Computed values

antiperovskite Fe<sub>4</sub>N was studied in DFT-r2SCAN, where its mean atomic volume equals 10.9 Å3/atom. When Fe4N (P-43m) is measured, the volume is 10.89 Å³/atom (diffraction).
Within DFT-r2SCAN, Na<sub>5</sub>As<sub>2</sub>H in Amm2 is found to have a mean atomic volume of 24.0 Å3/atom.
LiMg<sub>4</sub>Au<sub>5</sub>Ge<sub>5</sub> in I-4 was studied in DFT-PBEsol, where its mean atomic volume equals 19.3 Å3/atom.
Within r2SCAN+D4, YHI<sub>2</sub> in P3m1 is found to have a mean atomic volume of 27.2 Å3/atom.
KSiP in P6<sub>3</sub>mc was studied in DFT-r2SCAN, where its mean atomic volume equals 23.9 Å3/atom.
Rb<sub>2</sub>(IO<sub>3</sub>)(NO<sub>3</sub>) in Pc was studied in r2SCAN+rVV10, where its mean atomic volume equals 16.8 Å3/atom.
PtSn<sub>4</sub> in Ccce was studied in DFT-r2SCAN, where its mean atomic volume equals 23.9 Å3/atom. In the lab, it shows a volume of 23.39 Å³/atom (diffraction).
cubic perovskite TlMgF<sub>3</sub> was studied in r2SCAN+rVV10, where its mean atomic volume equals 13.4 Å3/atom.
BiI<sub>3</sub> in P6<sub>3</sub>22 was studied in r2SCAN+rVV10, where its mean atomic volume equals 41.6 Å3/atom. In experiments on BiI3 (R-3), the volume is 42.23 Å³/atom (diffraction).
Within DFT-r2SCAN, MgH in P-3m1 is found to have a mean atomic volume of 12.4 Å3/atom.
Within HSE06+D3, SbTeI in Pnma is found to have a mean atomic volume of 32.7 Å3/atom. Experimentally, SbTeI (C2/m) has a volume of 34.63 Å³/atom (diffraction).
Tl2PbS2 in R-3m was studied in optB86b-vdW, where its mean atomic volume equals 28.7 Å3/atom.
Within DFT-r2SCAN, Pt<sub>2</sub>Cu<sub>2</sub>Zn in I4/mmm is found to have a mean atomic volume of 13.3 Å3/atom.
Cs4CdP2 in C2/m was studied in r2SCAN+rVV10, where its mean atomic volume equals 43.7 Å3/atom.
Within DFT-r2SCAN, SrPd<sub>2</sub>Ge in P6<sub>3</sub>/mmc is found to have a mean atomic volume of 21.8 Å3/atom.
Sc<sub>3</sub>AlB in Pm-3m was studied in DFT-HSE06, where its mean atomic volume equals 20.0 Å3/atom.